## Pt3Ge [C2/m], at 3 GPa
PBE results
volume: 15.5 Å³/atom

## Ni3V4O6F6 [C2]
PBE+U results
lattice constant a: 10.51 Å
lattice constant b: 7.812 Å
lattice constant c: 7.912 Å
β of the conventional cell: 129.0 °

## MoW₂GeSi₅ [Fmm2], (001) plane strained biaxially by +1.6%
LDA results
lattice constant a: 4.597 Å
lattice constant b: 13.81 Å
lattice constant c: 7.788 Å
density: 9.094 g/cm³
mean distance to the nearest neighbour: 2.574 Å
shortest distance from Ge to its first shell of neighbours: 2.578 Å

## ZnMgGeO₄ [Imma]
MACE-MPA-0 (machine-learned potential) results
lowest optical phonon at the zone centre (negative if imaginary): 89.24 cm⁻¹

## NiHfGe₂Si₂ [F222], under 1.5 GPa
PBE results
longest distance from Ge to its first shell of neighbours: 2.850 Å
change in volume: -1.264 %

## HgCaGeSe₃ [P6̄]
PBE results
lattice constant a: 7.135 Å
lattice constant c: 4.439 Å
density: 4.670 g/cm³
mean distance to the nearest neighbour: 2.646 Å

## cesium rubidium bromide (Cs₅RbBr₆) [P3̄m1]
PBE+D3(BJ) results
formation energy: -2.08 eV/atom

## sodium bromide (NaBr) [Fm3̄m], same cell size and shape as AgBr
GW (G0W0 from LDA) results
calculated smallest direct gap: 6.887 eV
experiment: unstrained NaBr (rock-salt, Fm-3m): band gap 7.5 eV (approximate)

## CrN [I4/mmm], at 10 GPa
PBEsol results
volume: 8.2 Å³/atom
experiment: CrN (Fm-3m) at ambient pressure: volume 8.92 Å³/atom (diffraction)

## tin strontium hafnium oxide (SnSrHf₂O₆) [P4/mmm]
PBEsol results
calculated band gap: 2.95 eV

## manganese cobalt sulfide (MnCoS) [F4̄3m], under 1.5 GPa
PET-OMat-S (machine-learned potential) results
volume: 13.4 Å³/atom

## Se₅S [P1], ε_[001] = -1%, uniaxial
rev-vdW-DF2 results
electron effective mass: 0.15 m_e

## strontium lead hafnium oxide (SrPbHf₂O₆) [Pmm2]
PBE results
remark: doubtful
mean distance to the nearest neighbour: 2.175 Å
lattice constant b: 8.335 Å
mean distance from the Hf site to its 6 nearest neighbours: 2.096 Å

## Sc₂Nb₂AuAg intermetallic [P1], P1 configuration
PBE results
volume: 19.5 Å³/atom

## CSi₂ [P3̄m1], ε_[112̄0] = +1.5%, uniaxial
MACE-MPA-0 (machine-learned potential) results
energy relative to the unstrained cell: 1.187 meV/atom
uniaxial stress, positive in tension: 1.912 GPa

## molybdenum phosphide (MoP) [P6̄m2], (101̄0) plane strained biaxially by -1%
SevenNet-l3i5 (machine-learned potential) results
lowest optical phonon at the zone centre (negative if imaginary): 343.0 cm⁻¹

## BaCuCoAs2 [I-4m2], -3% biaxial strain in the (001) plane
MACE-MPA-0 (machine-learned potential) results
volume: 20.6 Å³/atom

## cesium niobium oxide (CsNbO₃) [P4mm]
r2SCAN results
remark: doubtful
electron effective mass: 0.54 m_e

## ZrHfTi2O8 [P-1], +1% biaxial strain in the (001) plane
PBE results
electron effective mass: 1.08 m_e

## scandium indium gallium nitride (ScIn₂GaN₄) [Cm], (001) plane strained biaxially by -0.5%
PBEsol results
electron effective mass: 0.14 m_e

## SnSi7C8 [P3m1]
GFN1-xTB (tight binding) results
hole mass (harmonic mean over directions): 1.800 m_e

## YScSi2O7 [C2/c], C2 order with 33% unlike pairs
PBE results
remark: doubtful
hole mass (harmonic mean over directions): 2.916 m_e

## In2AgCu [P-6m2]
PBE results
formation energy: 0.10 eV/atom

## WZrSe2Te2 [P3m1]
PBE results
density of states within about 0.2 eV of the Fermi level: 0.325 states/eV per atom